Computed values

Sr₂GaP₂O₈F₂ (space group P2₁/c) ((001)-plane biaxial strain: +1.5%) was studied in hybrid DFT (HSE06), where its V/N equals 13.2 Å³ per atom.
Within DFT (PBEsol), Fe₈Ag (space group I4/mmm) (NSP calculation) is found to have a V/N of 10.6 Å³ per atom.
Within DFT (PBEsol), Ir₂Co (space group C2/m) is found to have a V/N of 12.9 Å³ per atom.
ZrV₂Se₄Te₂ (space group P3m1) was studied in r2SCAN+rVV10, where its V/N equals 23.9 Å³ per atom.
Co₅Pt₂Ni (space group R3m) was studied in PET-OMat-S (machine-learned potential), where its V/N equals 12.4 Å³ per atom.
Within DFT (r2SCAN), Cd₂LuPt (space group Cmcm) is found to have a V/N of 21.1 Å³ per atom.
FeSi (space group P21/c) (+0.8% uniaxial strain along [100]) was studied in DFT (r2SCAN), where its V/N equals 10.9 Å³ per atom.
Within DFT (PBEsol), La₂HfRh₄Si₃ (space group P4̄m2) is found to have a V/N of 18.0 Å³ per atom.
Ir₂Cu₄Al₉ (space group P3̄m1) was studied in DFT (r2SCAN), where its V/N equals 15.0 Å³ per atom.
Within MACE-MPA-0 (machine-learned potential), Co₄Ag (space group R3̄m) is found to have a V/N of 12.5 Å³ per atom.
Within MEAM (force field), Cr₅Co (space group Cmmm) is found to have a V/N of 11.6 Å³ per atom.
Within hybrid DFT (HSE06), HfTiNbSn (space group P4mm) ((001)-plane biaxial strain: -0.8%) is found to have a V/N of 19.3 Å³ per atom.
AgCu₇ (space group Fm3̄m) was studied in OFR2, where its V/N equals 12.1 Å³ per atom.
Within OFR2, V₂P (divanadium phosphide) (space group Pnma) is found to have a V/N of 12.5 Å³ per atom.
Within DFT (r2SCAN), Mg₅HgS₄Se₂ (space group P3m1) ((112̄0)-plane biaxial strain: -4.5%) is found to have a V/N of 23.4 Å³ per atom.
Bi₂RuFeO₆ (space group R3̄m) was studied in DFT (PBEsol), where its V/N equals 12.6 Å³ per atom.
cubic caesium lead chloride ((001)-plane biaxial strain: -1%) was studied in SCAN, where its V/N equals 35.4 Å³ per atom. As measured, unstrained CsPbCl3 (Pm-3m) has a volume of 35.22 Å³/atom (diffraction).
Cu₄ZnHgSn₂Se₆Te₂ (space group Cm) (-1.5% uniaxial deformation along [010]) was studied in PET-OMAD-S (machine-learned potential), where its V/N equals 24.5 Å³ per atom.
RbSbV₂O₆ (space group I4̄2m) (at a pressure of 3 GPa) was studied in SevenNet-0 (machine-learned potential), where its V/N equals 11.7 Å³ per atom.
NbW₄Mo₅ (space group P4/mmm) was studied in DFT (r2SCAN), where its V/N equals 16.0 Å³ per atom.
Hg2CuTi-type Mn₂CuSi was studied in SevenNet-l3i5 (machine-learned potential), where its V/N equals 11.4 Å³ per atom.
Mg2SiO4 (space group P-3m1) was studied in rMS-RPBEl, where its V/N equals 10.9 Å³ per atom. In experiments on Mg2SiO4 (Pnma), the volume is 10.37 Å³/atom (295 K, diffraction).
Within DFT (PBEsol), CsKGe₂As₂ (space group P3m1) is found to have a V/N of 28.6 Å³ per atom.
Fe₅Pt₆Ni (space group Cmmm) was studied in EAM (force field), where its V/N equals 12.8 Å³ per atom.